First-principles data

Formula; Symmetry; System; Method; Remark; Result; experiment
cubic LaPt4Zn; F-43m; Ag replacing Pt (Ag(Pt)), site fraction 1/16; r2SCAN meta-GGA; -; "unit-cell edge length a 7.632 Å; ⟨d_NN⟩ (dopant site, 6-fold coordination) 2.731 Å; change in average atomic volume 0.683 %"; -
PbCd3Se2Te2; Pmm2; -; WC; doubtful; hole effective mass m_h* harmonically averaged over directions 1.218 m₀; -
1T-TaS2; P-3m1; I substituting for S, 25% I; rVV10; -; average DOS within approximately ±0.4 eV of the Fermi level 0.578 states/eV per atom; -
orthorhombic AgInHfS3; Cmcm; (110)-oriented surface, 7.0 Å thick layer; r2SCAN meta-GGA; -; IP 5.24 eV; -
TaNbMoCr; F-43m; (110) surface, 4.4 Å film; DFT (PBEsol); -; average DOS within approximately ±0.2 eV of the Fermi level 1.506 states/eV per atom; -
monoclinic silver(II,III) oxide (Ag3O4); P21/c; (010)-oriented surface, 13.8 Å thick layer; vdW-DF-C09; -; work function 6.24 eV; -
Ti4N3; R-3m; -; OFR2; -; average DOS within approximately ±0.2 eV of the Fermi level 0.540 states/eV per atom; -
monoclinic LiCa2RuO6; P21/c; neutral vacant Li site (Va(Li)), 40-atom cell, chemical potentials of the pure elements; PET-OMat-S (machine-learned potential); -; E_f 4.13 eV; -
hexagonal Na2NbVS4; P-6m2; neutral vacant S site (Va(S)) (3-fold site), supercell size: 32 atoms; HSE06 hybrid DFT; doubtful: a label or description may not fit the structure that was computed; "calculated largest energy gap near the Fermi level 0.435 eV; calculated E_LUMO − E_HOMO 0.435 eV; net spin magnetic moment per cell 4 μB; largest local magnetic moment (spin contribution) 2.183 μB"; -
AuCu2Zn; I-4m2; (100) surface, 7.5 Å film; HSEsol; -; average DOS within approximately ±0.2 eV of the Fermi level 0.244 states/eV per atom; -
tetragonal Pt2AgGa; P4/mmm; Al replacing Ga (Al(Ga)), site fraction 1/8; DFT (PBEsol); -; substitution energy E_sub -0.99 eV; -
CdZn5Te6; P3m1; Sb substituting for Zn (site 4 of 5), 1 in 15; r2SCAN meta-GGA; doubtful: two programs disagree under PBEsol; net spin magnetic moment per cell 1 μB; -
tetragonal Pr2NBi; P4/nmm; -; r2SCAN meta-GGA; -; average volume per atom 26.1 Å^3/atom; -
orthorhombic CsAuTe; Pmma; (001)-oriented surface, 7.3 Å thick layer; HSE03+SOC; -; CBM depth below vacuum 1.92 eV; -
K2NiF4-type barium orthostannate; -; -; r²SCAN+SOC; -; "calculated largest energy gap near the Fermi level 3.451 eV; calculated E_LUMO − E_HOMO 3.451 eV"; -
TiNbWAl; P4mm; (110) surface, 11.5 Å film; r2SCAN meta-GGA; -; "avg. NN distance r_NN 2.709 Å; vertical distance between the film's topmost and bottommost nuclei 9.483 Å; minimum interatomic distance 2.633 Å"; -
monoclinic Zr2PdGe2; C2/m; Sn replacing Ge (Sn(Ge)) (next to 1 Ge, 3 Pd and 5 Zr), site fraction 1/12; DFT (PBEsol); -; substitution energy E_sub 0.96 eV; -
rhombohedral NiCuF6; R-3; (11-20)-oriented surface, 4.9 Å thick layer; r²SCAN+rVV10; -; net magnetization 0.38 μB per atom; -
tetragonal Ti3AuAl2; P4/mmm; (110)-oriented surface, 6.0 Å thick layer; vdW-DF3-opt1; -; work function 4.29 eV; -
monoclinic Ba2YInSe5; P21; As replacing Se (As(Se)) (next to 1 Y), site fraction 1/20; HSE06 hybrid DFT; doubtful; calculated largest energy gap near the Fermi level 0.913 eV; undoped Ba2YInSe5 (Cmc21): band gap 2.31 eV (powder, diffuse reflectance)
triclinic LuGaB2O5N; P1; dopants far apart; r²SCAN+D3(BJ)-ATM; doubtful; calculated largest energy gap near the Fermi level 3.023 eV; -
monoclinic CsRb3Cu2P2; Pm; K replacing Cs (K(Cs)), site fraction 1/4; DFT-LDA; doubtful: it includes the strain energy of another functional's geometry; substitution energy E_sub 0.00 eV; -
hexagonal ScAuGa; P63/mmc; neutral Au-on-Ga antisite (Au(Ga)), supercell size: 36 atoms; HSE06 hybrid DFT; -; average DOS within approximately ±0.4 eV of the Fermi level 0.331 states/eV per atom; -
tetragonal Ti2Ru3IrAl2; P4/mmm; neutral Ti-on-Ru antisite (Ti(Ru)) (next to 8 Ti), supercell size: 32 atoms; DFT-LDA; -; average DOS within approximately ±0.4 eV of the Fermi level 0.482 states/eV per atom; -
tetragonal Mn2FePtNi2; P4mm; -; DFT (PBEsol); -; "c13 172.8 GPa; c33 245.4 GPa; c44 119.7 GPa; largest local magnetic moment (spin contribution) 3.489 μB; Poisson's ratio (Hill) 0.314; longitudinal wave speed c_L in a polycrystal 5.244 km s⁻¹"; -
triclinic CaNb3O8; P1; Ti replacing Nb (Ti(Nb)) (site 3 of 3), site fraction 1/9; DFT (PBEsol); doubtful: it relaxed to a cell whose proportions differ from the given one's by over 8%; "average DOS within approximately ±0.4 eV of the Fermi level 0.258 states/eV per atom; spin polarisation of the electronic states near the Fermi level 11.13 %; net spin magnetic moment per cell 0.729 μB; largest local magnetic moment (spin contribution) 0.094 μB"; -
monoclinic Mo9NiSi6; C2; neutral vacant Mo site (Va(Mo)) (6-fold site), supercell size: 32 atoms; DFT-LDA; -; average DOS within approximately ±0.4 eV of the Fermi level 0.552 states/eV per atom; -
ZrPt3S2Se6; P3m1; neutral Pt vacancy (site 2 of 3), 36-atom cell; r²SCAN+D3(BJ); -; average DOS within approximately ±0.4 eV of the Fermi level 0.326 states/eV per atom; -
ScPbIO6; P312; (11-20) surface, 8.1 Å film; mBEEF; doubtful: it includes the strain energy of another functional's geometry; E_surf 1.02 J/m²; -
trigonal AgMnSe2; P-3m1; -; DFT (PBEsol); without LO-TO splitting; ω_max(Γ) 207 cm⁻¹; -
monoclinic In2Al5GaTe3SeS4; Cm; -; TM; doubtful: it includes the strain energy of another functional's geometry; formation energy per atom -0.50 eV atom⁻¹; -
orthorhombic Tl2PdClBr3; Amm2; (010)-oriented surface, 10.1 Å thick layer; HSE06 hybrid DFT; -; E_surf 0.13 J/m²; -